{"compound": "YCoNi", "space_group": "Imma", "method": "r2SCAN", "calculated band gap Eg [eV]": 0.00}
{"compound": "Ti5RhSb2", "space_group": "I4/mcm", "method": "r2SCAN", "calculated band gap Eg [eV]": 0.00}
{"compound": "Sr2ZnTeO6", "space_group": "I4/m", "method": "HSE06", "calculated band gap Eg [eV]": 3.51, "measured": "Sr2ZnTeO6 (C2/m): band gap = 4.14 eV (powder, 298 K, diffuse reflectance)"}
{"compound": "Sc2OSe2", "space_group": "Pnma", "method": "HSE06", "calculated band gap Eg [eV]": 2.11}